First-principles data

NbMoB3 (Cmcm), (010) surface by the study of adsorption in HSE06+D4 (starting from r²SCAN's structures) -> adsorption energy of CO by HSE06+D4 -2.37 eV
In2TeS (P-6m2) by HSE -> calculated least direct gap 0.66 eV, calculated band gap with spin-orbit coupling 0.37 eV
BaCo2P2 (I4/mmm) by r²SCAN -> energy of formation -0.86 eV per atom
Cd3Bi4Sb2 (P-1), (01-2) slab by r²SCAN+rVV10 -> work function 4.17 eV
SrAl2O4 (P63) by r²SCAN -> volume 13.7 Å³ per atom [experiment: volume = 13.96 Å³/atom (diffraction)]
Ag2In2Se3S (C2), Bi_Se defect by the study of a defect in DD-RSH-CAM (with r²SCAN+rVV10's lattice and size correction) -> defect's donor level by DD-RSH-CAM, below the conduction-band bottom 1.12 eV, defect's acceptor level by DD-RSH-CAM, above the valence-band top 1.33 eV, defect's deepest level by DD-RSH-CAM, from the nearer band edge 0.36 eV
Tl2SnO3 (Pnma) by r²SCAN -> shear modulus 24 GPa, Young's modulus 61 GPa
NaCl-type BaO by the RPA on two polymorphs (on r²SCAN's orbitals) -> energy above the other structure by the RPA -28 meV per atom
Cu8TiSn3S12 (P1), (-111) surface by r²SCAN (remark: may be polar) -> surface energy 0.40 J/m²
wurtzite GaP by a search for surface states (r²SCAN) (remark: may differ on a face or cut of like energy) -> calculated reach of empty surface states into the gap 0.13 eV, calculated reach of filled surface states into the gap 0.00 eV, calculated part of the gap that surface states fill 0.13 eV
LaHCl2 (P6_3/mmc) by r²SCAN+rVV10 -> bulk modulus 27 GPa
Mn16O31Cl (Fmm2) by r²SCAN+U -> net moment 0.01 μB per atom
Y2PdGa (P2_1/m) by r²SCAN -> density 6.37 g/cm³, energy above competing phases 45 meV/atom, cohesive energy 4.59 eV/atom, states at Fermi level 0.62 per eV per atom
natisite-type Li2VSiO5 by r²SCANh (remark: the magnetic order is undecided) -> net moment 0.00 μB per atom
LiVO(AsO4) (P21/m) by r²SCAN+U -> shear modulus 39 GPa, Young's modulus 98 GPa
AgCuS (Cmcm) by r²SCAN -> net moment 0.00 μB per atom
stannite Cu2ZnSiTe4 (I-42m) by DD-RSH-CAM with spin-orbit coupling -> calculated band gap 0.97 eV [experiment: band gap = 1.47 eV (stannite, 300 K, direct)]
BiGa2S4 (P4/nnc) by r²SCANh -> energy of formation -0.73 eV per atom
UIrGa5 (P4/mmm) by r²SCAN -> volume 18.1 Å³ per atom [experiment: volume = 17.96 Å³/atom (diffraction)]
Ca8Mg8ZrO4(AsO4)7F8 (C2), (201) slab by r²SCAN (remark: may be polar) -> surface energy 0.74 J/m²
Co2O(PO4) (I4_1/amd) by r²SCAN -> net moment 0.00 μB per atom
MgGa2Te4 (I-4) by r²SCAN -> net moment 0.00 μB per atom
distorted infinite-layer CaFeO2 by r²SCAN+U+rVV10 -> shear modulus 46 GPa, Young's modulus 120 GPa
Ca2YBiO6 (P21/c) by r²SCAN -> net moment 0.00 μB per atom
LaNi2Ga3 (P6/mmm) by r²SCAN -> net moment 0.00 μB per atom
Ca3MgTe4 (Cmmm) by r²SCAN+rVV10 -> density 4.44 g/cm³, energy above competing phases 32 meV/atom, cohesive energy 3.97 eV/atom
SrNb4O6 (P4/mmm) by GGA-PBEsol -> energy of formation -2.50 eV per atom
LaTiGe3 (P6_3/mmc), (10-10) slab by r²SCAN -> work function 4.09 eV
NaInS2 (Pna21) by an optimally tuned hybrid (PBE-based, with a spin-orbit correction) -> calculated excess of the least direct gap over the band gap, by the optimally tuned hybrid 0.00 eV
Cu2CdGeTeS3 (Cm), Mn_Ge defect by r²SCAN, against HSE06's band edges -> defect's acceptor level, above the valence-band top 0.64 eV, defect's deepest level, from the nearer band edge 0.57 eV
Lu7HfNb8C16 (P-1) by r²SCAN -> shear modulus 179 GPa, Young's modulus 425 GPa
Lu5Si3N (P6_3/mcm) by r²SCAN -> calculated band gap 0.00 eV